Simulation summary

Within PBEsol+DMFT at 600 K with J = 0.55 eV and a fixed double counting, Mn$_2$GeC (P6$_3$/mmc) (j: 0.55, double counting: fixed, bands: pbesol, kelvin: 600) is found to have a spectral weight on magnetic ions normalised to the total at the poorer edge of the DMFT energy gap, assigned 0 if there is no gap or a broad band sets it of 0.00 %. Within r²SCAN+rVV10, PdCrSe$_3$ (P2$_1$/m) is found to have a volume of 19.7 Å^3/atom. Within r²SCAN+U, Cu9Mg8Fe3Sb4O27 (P321) is found to have an E$_f$ of -1.85 eV per atom. RaRhCuH$_6$ (P312) was studied in r2SCAN, where its volume equals 12.0 Å^3/atom. YScO$_3$ (Ibca) was studied in r²SCAN+rVV10, where its mass density equals 4.54 g/cm³, its ΔE vs. competing phases equals 38 meV per atom and its cohesive energy E$_c$ equals 7.30 eV per atom. In experiments on YScO3 (perovskite, Pnma), the density is 4.931 g/cm³ (from unit-cell volume). K$_2$Cd$_4$MnO$_4$(ClO$_4$)(OH)$_8$ (P$\bar{1}$) was studied in r2SCAN, where its mass density equals 3.56 g/cm³, its ΔE vs. competing phases equals 38 meV per atom and its cohesive energy E$_c$ equals 3.46 eV per atom. Within r2SCAN, CdPo (F$\bar{4}$3m) is found to have a volume of 38.5 Å^3/atom. As measured, CdPo (F-43m) has a volume of 37.01 Å³/atom (diffraction). Within r²SCAN+U, Mg$_7$Mn$_5$V$_4$O$_{16}$ (R3m) is found to have an E$_f$ of -2.47 eV per atom. SrTb$_2$Fe$_2$O$_7$ (P4$_2$/mnm) was studied in r²SCAN+U+rVV10, where its incompressibility equals 171 GPa. Within r2SCAN, LaZr$_3$N$_5$ (P$\bar{6}$m2) is found to have a magnetic moment per atom of 0.00 Bohr magnetons per atom. Within r²SCAN+rVV10, GeTaS$_4$ (P3m1) (remark: the magnetic order is undecided) is found to have a maximum local magnetic moment of 0.32 Bohr magnetons, a J$_s$ of 0.07 T, a magnitude of the spin polarization at the Fermi level of 60 % and a ferromagnetic stabilization energy relative to the lowest competing magnetic order of 0.0 meV per magnetic atom. Within r2SCAN, Sr$_4$CuO$_5$ (Immm) is found to have an E$_f$ of -2.57 eV per atom. CoIr (P6$_3$/mmc) was studied in r2SCAN, where its E$_f$ equals 0.03 eV per atom. Within r²SCAN+rVV10, Ni3CuGe3Si (Pm) is found to have a shear modulus G of 49.7 GPa and an elastic modulus of 133 GPa. Within r²SCAN+rVV10, Cu$_4$WSe$_5$ (P$\bar{1}$) is found to have an E$_f$ of -0.28 eV per atom. Fe$_2$PdPt (P4/mmm) was studied in r2SCAN, where its E$_f$ equals -0.23 eV per atom. ScWGe2 (Cmmm) was studied in r2SCAN, where its volume equals 17.3 Å^3/atom. Within r2SCAN, the (001) facet of GeSe$_2$S (P$\bar{1}$) is found to have a γ$_{surf}$ of 0.04 J/m². MgCoGe (P4/nmm) was studied in r2SCAN, where its E$_f$ equals -0.21 eV per atom. double perovskite Ca$_2$ScNbO$_6$ was studied in r2SCAN, where its shear modulus G equals 96 GPa and its elastic modulus equals 241 GPa. Within r2SCAN, Zr$_2$W$_3$B$_3$ (C2/m) (non-spin-polarized) is found to have a volume of 13.2 Å^3/atom. Ni2Mo6N9 (P63/mcm) was studied in r2SCAN, where its mass density equals 7.97 g/cm³, its ΔE vs. competing phases equals 29 meV per atom, its cohesive energy E$_c$ equals 5.50 eV per atom and its electronic density of states at the Fermi level N(E$_F$) equals 0.12 per eV per atom. KNa$_2$Tl$_5$Co$_4$W$_4$O$_{20}$ (P1) was studied in r²SCAN+U, where its incompressibility equals 40 GPa. VO (Pm-3m) (double counting: following, bands: r2scan, kelvin: 600) was studied in r²SCAN+DMFT at 600 K, where its spectral weight on magnetic ions normalised to the total at the poorer edge of the DMFT energy gap, assigned 0 if there is no gap or a broad band sets it equals 0.00 %.